{"formula": "beta-MgAgSb", "sg": "P4/nmm, #129", "xc": "WC", "remark": "without LO-TO splitting", "highest Γ-point phonon frequency [cm^-1]": 221}
{"formula": "Y₂Ge₂O₇", "sg": "C2/m, #12", "experiment": "Y2Ge2O7 (P43212): volume 13.01 Å³/atom (295 K, diffraction)", "xc": "r2SCAN+D3(BJ)", "mean atomic volume [A^3/atom]": 14.0}
{"formula": "Ba₃CaSe₄", "sg": "P4/mmm, #123", "case": "-4.5% uniaxial strain along [110]", "xc": "r2SCAN", "minimum optical phonon frequency ω_min at the Γ point (imaginary modes negative) [cm^-1]": 31.46, "ε∞ (isotropic average)": 4.925, "long-wavelength index of refraction (isotropic average)": 2.219}
{"formula": "Cs2Al2N2S", "sg": "C2/m", "xc": "TM", "calculated band gap [eV]": 1.49}